First-principles data

With r²SCAN, we obtain for YFeCoGe<sub>2</sub> (space group I-4m2, tetragonal) a mean atomic volume of 16.4 Å3/atom. With r²SCAN, we obtain for K2NaCoI6 (space group Fm-3m) (no spin) a ΔH<sub>f</sub> of -0.93 eV per atom. With r²SCAN, we obtain for MnAs (space group F-43m) a calculated E<sub>gap</sub> of 0.00 eV. As measured, MnAs (P63/mmc) has a band gap of 0 eV (a metal, no gap). Calculations on K<sub>2</sub>RhO<sub>3</sub> (space group Cmcm, orthorhombic) with r²SCAN yield a mean atomic volume of 16.5 Å3/atom. Calculations on V3HC2O2 (space group R-3m) with GGA-PBE yield a ΔH<sub>f</sub> of -1.09 eV per atom. Calculations on TaSiAs (space group P4/nmm, tetragonal) with GGA-PBE yield a ΔH<sub>f</sub> of -0.51 eV per atom. Calculations on CsLuHf<sub>2</sub>O<sub>6</sub> (space group P-1, triclinic) with r2SCAN+rVV10 yield a magnetization M of 0.00 μ_B/atom. Calculations on Cs<sub>2</sub>KNbSn<sub>5</sub> (space group Cmcm, orthorhombic) with GGA-PBE yield a mean atomic volume of 41.0 Å3/atom.